First-principles data

With HSE06 hybrid DFT, we obtain for EuLiN (space group P4_2/mmc) (low: 30, high: 60, field: 5) a peak position Tpk of the ΔS(T) curve of 88 K.
Calculations on rhombohedral double perovskite MnNiLa2O6 with r2SCAN meta-GGA yield a magnetic moment of 0.50 μB/atom. As measured, MnNiLa2O6 (P21/c) has a net moment of 0.495 μB/atom (roughly, at 5 K, from the saturation magnetisation, on a polycrystal).